Simulation summary

HfAuNaF₆ in P6̄, #174
functional: r2SCAN
net moment: 0.00 μB/atom

V₂Ni₃O₈ in R3̄m, #166
functional: HSE06
computed band gap: 3.62 eV
experiment: V2Ni3O8 (Kagome staircase, commensurate antiferromagnetic state, Cmce): band gap = 2.35 eV (single crystal, 1.6 K, optical absorption)

HS2O4Cl3 in P-1
functional: r2SCAN+D4
density: 2.09 g/cm³
energy above competing phases: 109 meV/atom

Ca₃SrS₄ in R3̄m, #166
functional: HSEsol
net moment: 0.00 μB/atom

CrCoNa₂O₄ in Imma, #74
functional: r2SCAN
net moment: 0.00 μB/atom

Cs2(OH)2·H2O in Imm2
functional: r2SCAN+rVV10
net moment: 0.00 μB/atom

Fe₄Mn₂Cs₃As₆ in Immm, #71
functional: r2SCAN
energy above competing phases: 7 meV/atom
states at Fermi level: 0.32 per eV per atom

Ag3LuTe3 in R-3c
functional: r2SCAN+rVV10
density: 7.86 g/cm³
energy above competing phases: 99 meV/atom
cohesive energy: 3.59 eV/atom